Calculated properties

monoclinic BiScO3 in Cc, biaxial ε_∥ = +1.5%, (100) plane
functional: DFT (r2SCAN)
lowest q = 0 optical phonon frequency ν_opt (minus sign if imaginary): 51.24 1/cm
direction-averaged optical dielectric constant: 5.183
zero-frequency electronic refractive index (directional average): 2.277

hexagonal Pd5Ca in P6/mmm
functional: PET-OMAD-S (machine-learned potential)
atomic volume: 17 Å^3/atom
experiment: volume 16.15 Å³/atom (diffraction)

CaF2 in Fm-3m, -1% uniaxial strain along [110]
functional: DFT (r2SCAN)
lowest q = 0 optical phonon frequency ν_opt (minus sign if imaginary): 257.5 1/cm
direction-averaged optical dielectric constant: 2.194
zero-frequency electronic refractive index (directional average): 1.481
experiment: unstrained CaF2 (Fm-3m): refractive index 1.434 (at 589 nm); unstrained CaF2 (fluorite, Fm-3m): electronic permittivity 2.06 (above 10^12 Hz)

Hf2CrN3 in Immm, +1.5% biaxial strain in the (001) plane
functional: r2SCAN+rVV10
net magnetic moment μ: 0.4 μB/atom

MgZnGeO4 in Imma
functional: DFT-PBEsol
static ε_r: 11

Au2GeSSe2 in Cmc21
functional: HISS
calculated band gap E_g: 2.3 eV

orthorhombic germanium monoselenide in Pmmn
functional: rVV10
theoretical density: 5.197 g/cm3
mean distance to the closest neighbouring atom: 2.717 Å
lattice constant a: 4.035 Å
unit cell dimension b: 5.778 Å
lattice parameter c: 4.155 Å
mean Ge-site bond distance (CN = 3): 2.775 Å
experiment: GeSe (orthorhombic, Pnma): density 5.52 g/cm³

Al3AsSb2 in Imm2
functional: PBE0
calculated band gap E_g: 2.4 eV

orthorhombic CdPb3TeS3 in Pmmm
functional: hybrid DFT (HSE06)
hole effective mass (harmonic mean over directions): 0.099 m_e

monoclinic AlYCl6 in C2
functional: HSE06+D3
calculated band gap E_g: 6.0 eV

monoclinic Pd2Mn in C2/m
functional: DFT (r2SCAN)
remark: not the ground state
E_f: -0.4 eV/atom

tetragonal OsScLa in P4/nmm
functional: PET-MAD-S 1.6 (machine-learned potential)
remark: doubtful: it relaxed to a cell whose proportions differ from the given one's by over 8%
modulus of rigidity (Hill average): 22.81 GPa
polycrystalline Young's modulus (Hill): 62.61 GPa
C11: 100.8 GPa
C12: 67.73 GPa
C13: 70.24 GPa
C33: 125.9 GPa

tetragonal In4AgAu in P4/mmm
functional: HSEsol
density of states within about 0.2 eV of the Fermi energy: 0.304 states/eV per atom

orthorhombic PtIrW2 in Cmmm
functional: DFT (r2SCAN)
theoretical density: 20.72 g/cm3
mean distance to the closest neighbouring atom: 2.738 Å
lattice constant a: 5.476 Å
unit cell dimension b: 8.069 Å
lattice parameter c: 2.739 Å
mean Pt-site bond distance (CN = 12): 2.777 Å

chalcopyrite copper gallium disulfide in I-42d
functional: hybrid DFT (HSE06)
lattice constant a: 5.365 Å
lattice parameter c: 10.53 Å
theoretical density: 4.324 g/cm3
mean distance to the closest neighbouring atom: 2.301 Å
experiment: a = 5.35 Å (chalcopyrite, 300 K), density 4.35 g/cm³ (chalcopyrite)

HfPb2GeO8 in Cmm2
functional: mBJ
electron effective mass m*: 0.29 m_e